Relaxed structures from a DFT study of GaSb (F-43m) with Sc on 3.12% of the Ga sites (5.5×10²⁰ cm⁻³); periodic array of neutral dopants, at the undoped r2SCAN+rVV10 lattice

They can include metastable forms, forms that only their symmetry keeps from distorting, and reference structures, such as a clean host or a free molecule. Many lattices were held, and may come from another functional.

A doped cell (31 Ga, 32 Sb and 1 Sc atoms), relaxed in r2SCAN on the undoped crystal's lattice:
64
Lattice="12.2093 0 0 0 12.2093 0 0 0 12.2093" pbc="T T T"
Ga 6.104 0.001 0.001
Ga 12.206 6.106 -0.001
Ga 9.123 9.128 -0.001
Sb 7.631 1.526 1.527
Sb 4.592 4.598 1.529
Sb 10.681 4.58 1.527
Sb 1.524 7.631 1.523
Sb 7.611 7.617 1.527
Sb 4.575 10.684 1.523
Sb 1.606 1.617 1.606
Sb 10.594 10.602 1.609
Ga 6.104 3.053 3.05
Ga 9.153 6.104 3.05
Ga 6.099 9.16 3.05
Ga 3.077 0.005 3.076
Ga 0.002 3.087 3.086
Ga 3.049 6.109 3.051
Ga 12.204 9.129 3.078
Ga 9.124 12.206 3.089
Sb 4.59 1.532 4.591
Sb 10.682 1.528 4.58
Sb 1.53 4.597 4.597
Sb 7.628 4.58 4.576
Sb 4.577 7.632 4.577
Sb 10.675 7.617 4.592
Sb 1.521 10.687 4.575
Sb 7.61 10.678 4.596
Ga 6.099 0.001 6.101
Ga 12.207 0.001 6.105
Ga 3.05 3.052 6.108
Ga 9.154 3.054 6.101
Ga 6.102 6.105 6.104
Ga 12.205 6.108 6.101
Ga 3.048 9.16 6.096
Ga 9.155 9.158 6.108
Sb 1.526 1.525 7.631
Sb 7.609 1.533 7.61
Sb 4.576 4.579 7.631
Sb 10.676 4.598 7.611
Sb 1.527 7.617 7.609
Sb 7.63 7.629 7.631
Sb 4.593 10.679 7.611
Sb 10.68 10.685 7.63
Ga 9.12 0.006 9.122
Ga 12.205 3.087 9.121
Ga 0.001 9.128 9.122
Ga 3.086 12.206 9.126
Ga 6.101 3.054 9.158
Ga 3.047 6.105 9.153
Ga 9.156 6.106 9.159
Ga 6.107 9.159 9.154
Sb 10.599 1.61 10.593
Sb 1.614 10.594 10.596
Sb 4.579 1.527 10.684
Sb 1.523 4.582 10.68
Sb 7.615 4.593 10.681
Sb 4.597 7.612 10.673
Sb 10.682 7.633 10.682
Sb 7.628 10.686 10.681
Ga 3.082 3.089 12.208
Ga 9.129 3.081 12.206
Ga 6.104 6.104 12.208
Ga 3.087 9.12 12.203
Sc 0.002 12.206 12.205
